Computed values

| Formula | Space group | Case | Functional | Remark | Result | observed |
|---|---|---|---|---|---|---|
| C10H8Br2Cl2N2Pd | P-1 | - | HISS+SOC | doubtful | conduction-band effective mass 2.15 m_e | - |
| ordered In₀.₄Al₀.₆P | R3m | biaxial ε∥ = +1.5%, (10-10) plane | r²SCAN | - | direction-averaged hole mass mh (harmonic mean) 0.335 m_e; elastic strain energy 4.936 meV atom⁻¹; average in-plane stress (tensile positive) 2.324 GPa | - |
| AlCu₆Ti₅ | Immm | biaxial ε∥ = +1.6%, (010) plane | GGA-PBEsol | - | mean atomic volume 13.9 Å³/atom | - |
| NbTiSe₂Te₂ | P3m1 | - | HISS | - | calculated bandgap energy 0.00 eV | - |
| Sn₂Mo₁₅Se₁₉ | R-3c | biaxial ε∥ = -1%, (0001) plane | r²SCAN | - | mean atomic volume 22.2 Å³/atom | - |
| BiAg₅O₅ | C2/m | biaxial ε∥ = -0.8%, (001) plane | r²SCAN | - | lattice parameter a 11.33 Å; lattice constant b 4.369 Å; unit-cell edge length c 7.136 Å; ρ 8.644 g/cm3; average nearest-neighbor distance ⟨dNN⟩ 2.205 Å; minimum first-shell distance around O 2.116 Å | - |
| Ni₂Fe₂Co₃Mn | P-4m2 | - | HSE06 | not the ground state | mean density of states in a window of roughly ±0.2 eV centred on EF 0.373 states/eV per atom; spin polarization around the Fermi energy -43.53 %; maximum spin magnetic moment on a single atom 3.687 Bohr magnetons | - |
| C₁₀H₁₄O₄Pt | P-1 | biaxial ε∥ = -0.8%, (001) plane | r2SCAN+D3(BJ) | - | mean atomic volume 9.0 Å³/atom | unstrained C10H14O4Pt (P-1): volume 9.54 Å³/atom (200 K, diffraction) |
| CrTi₈ | I4/mmm | - | vdW-DF-C09 | - | mean density of states in a window of roughly ±0.2 eV centred on EF 1.864 states/eV per atom | - |
| VRb₂FrTe₄ | I-42m | with the lattice vectors of FrRb₂TaTe₄ | GGA-PBEsol | - | conduction-band effective mass 0.88 m_e | - |
| In₄Fe | Im-3m | - | PET-OMat-S (machine-learned potential) | - | GH 32.01 GPa; Young's modulus (Voigt–Reuss–Hill average) 82.73 GPa; c11 120.4 GPa; c12 39.46 GPa; c44 27.33 GPa; Poisson's ratio from the Hill-averaged bulk and shear moduli 0.292 | - |
| C₄H₈CuN₂O₄ | P2₁/c | at 6 GPa | PBEsol+D3(BJ) | - | magnetization M 0.05 Bohr magnetons per atom | - |
| Nb2Ga3 | Cmcm | on the lattice of Hf2Ga3 | GGA-PBEsol | - | average nearest-neighbor distance ⟨dNN⟩ 2.608 Å; mean first-shell distance at the Nb site 2.950 Å | - |
| AgPd₂Sr₂ | C2/c | - | PET-OMAD-S (machine-learned potential) | - | E_f -0.49 eV atom⁻¹ | - |
| FeNb₈ | I4/mmm | - | PET-OMat-S (machine-learned potential) | - | mean atomic volume 17.5 Å³/atom | - |
| Ru₂ScBP | Cmcm | - | HSE06 | - | mean density of states in a window of roughly ±0.2 eV centred on EF 0.330 states/eV per atom | - |
| CoRhSr₂Si₂ | P-4m2 | - | LDA | - | mean density of states in a window of roughly ±0.2 eV centred on EF 0.520 states/eV per atom | - |
| GaIn₃As₃Sb | Amm2 | - | GGA-PBEsol | - | ΘD (elastic) 238.5 K | - |
| C₁₀H₆N₄O₄ | Fmmm | - | r2SCAN+D3(BJ) | - | lattice parameter a 5.904 Å; lattice constant b 8.938 Å; unit-cell edge length c 17.12 Å; ρ 1.810 g/cm3; average nearest-neighbor distance ⟨dNN⟩ 1.178 Å | a = 6.117, b = 8.97, c = 17.25 Å (293 K, diffraction, on the paper's own axes) |
| LiSc₂CSn | P4/mmm | - | GGA-PBEsol | - | calculated bandgap energy 0.00 eV | - |
| Ag₂W₂NbTa₃ | Pmm2 | - | GGA-PBEsol | - | mean atomic volume 17.0 Å³/atom | - |
| CuNbO3 | R-3 | - | r²SCAN | - | optical absorption threshold at 10 per micron 1.452 eV; reflectivity R(λ = 589 nm) 41.19 %; refractive index at 589 nm 3.390; extinction coefficient κ (λ = 589 nm) 1.945; refractive index at 193 nm 1.910; extinction coefficient κ (λ = 193 nm) 1.389 | - |
| CuRb₂BrCl₂I | Amm2 | - | PET-OMat-S (machine-learned potential) | not the ground state | compression modulus 9 GPa | - |
| Ni₂PtMo₃ | Cmmm | - | SevenNet-0 (machine-learned potential) | doubtful: it relaxed to a cell whose proportions differ from the given one's by over 8% | GH 52.04 GPa; Young's modulus (Voigt–Reuss–Hill average) 145.4 GPa; Poisson's ratio from the Hill-averaged bulk and shear moduli 0.397; polycrystalline longitudinal sound velocity 5.037 km/s; polycrystalline shear wave velocity 2.083 km/s; ΘD (elastic) 292.2 K | - |
| hexagonal InGaO3 | P63/mmc | +2.25% shear strain between [11-20] and [0001] | HSE06 | - | average nearest-neighbor distance ⟨dNN⟩ 1.988 Å; minimum first-shell distance around Ga 1.918 Å; maximum first-shell Ga–neighbour separation r_max 1.965 Å | - |
| PtNbSSe₃ | P3m1 | - | r2SCAN+D3(BJ) | - | c33 35.84 GPa; c44 14.65 GPa; Poisson's ratio from the Hill-averaged bulk and shear moduli 0.247 | - |
| IrLi₄O₄ | I4/m | - | LDA | not the ground state | maximum spin magnetic moment on a single atom 1.550 Bohr magnetons | - |
| TiPdPb | F-43m | - | r²SCAN | - | E_f -0.39 eV atom⁻¹ | - |
| Co2Ni2AgAl5 | P2/m | on the lattice of Co2Ni2CuAl5 | GGA-PBEsol | - | mean density of states in a window of roughly ±0.2 eV centred on EF 0.474 states/eV per atom; maximum spin magnetic moment on a single atom 0.262 Bohr magnetons | - |
| RhIrMnV | Pmmm | biaxial ε∥ = +1.5%, (001) plane | r²SCAN | doubtful | magnetization M 0.53 Bohr magnetons per atom | - |
| AlInZn₃S₆ | R3 | - | PET-OMat-S (machine-learned potential) | - | E_f -0.81 eV atom⁻¹ | - |
| In₂Sc₃YN₆ | Amm2 | biaxial ε∥ = -2.4%, (001) plane | GGA-PBEsol | doubtful: two programs disagree under PBEsol | direction-averaged hole mass mh (harmonic mean) 0.497 m_e | - |